r2SCAN predicts that Zr4GeSi (I422) ((100) in-plane biaxial strain of -4.5%, no out-of-plane cell relaxation) has a minimum optical phonon frequency ω_min at the Γ point (imaginary modes negative) of 147.2 1/cm. HISS gives C11b Cr2Al ((110)-plane biaxial strain: +1.6%) (remark: without LO-TO splitting) a highest Γ-point phonon frequency of 449 1/cm. rVV10 predicts that ZrPtS2Se2 (P-3m1) has a volume per atom of 22.9 Å³/atom. r²SCAN+SOC predicts that TiMoN2 (P-6) (same cell size and shape as ZrMoN2) has a computed band gap Eg of 0.00 eV. r2SCAN predicts that MgTiIrTl (F-43m) has an average electron effective mass of 2.02 m0. As measured, CsCuC2 (P42/mmc) has a highest zone-centre phonon of 1945 cm⁻¹ (powder, Raman). r2SCAN predicts that CsCuC2 (P42/mmc) (remark: without LO-TO splitting) has a highest Γ-point phonon frequency of 1985 1/cm. r²SCAN+D4 predicts that SrBi2S4 (Cmcm) has a heat of formation of -1.09 eV/atom. optB88-vdW gives AlGa3N3Sb (Cm) a computed band gap Eg of 0.00 eV. PBEsol predicts that HfRhPtSi (I-4m2) has a N(E) within ~0.2 eV of EF of 0.602 states/eV per atom, a ⟨vF⟩ of 3.573 10⁵ m/s, a Drude plasma energy ħω_p averaged over directions of 4.153 eV, a direction-averaged ρλ of 13.07 10⁻¹⁶ Ω m² and a ρλ along the c-axis of 13.15 10⁻¹⁶ Ω m². GFN1-xTB (tight binding) predicts that SnGe (Imm2) has a minimum optical phonon frequency ω_min at the Γ point (imaginary modes negative) of 25.87 1/cm. Experiment gives Na0.5Bi0.5TiO3 (alloy, R3c) an optical gap of 3.03 eV (ceramic, direct-gap Tauc plot, UV-visible Tauc plot). r2SCAN predicts that NaBiTi2O6 (C2/m) has a computed band gap Eg of 3.13 eV. HISS predicts that Na2YBiTe3Se (Pm) (-2% biaxial strain in the (010) plane) has a computed lowest direct band-gap energy E_dir of 2.431 eV. rMS-RPBEl predicts that Ir2AsPO8 (Imm2) has a volume per atom of 10.1 Å³/atom. HSE06 predicts that B7NP6 (I-4m2) has a minimum optical phonon frequency ω_min at the Γ point (imaginary modes negative) of 92.89 1/cm. r2SCAN predicts that ScInCdSe3 (Cmcm) (remark: doubtful: this method may have relaxed the cell to another structure than the given one) has a volume per atom of 26.5 Å³/atom. PBEsol gives WPtNi2 (I-4m2) a B0 of 292 GPa.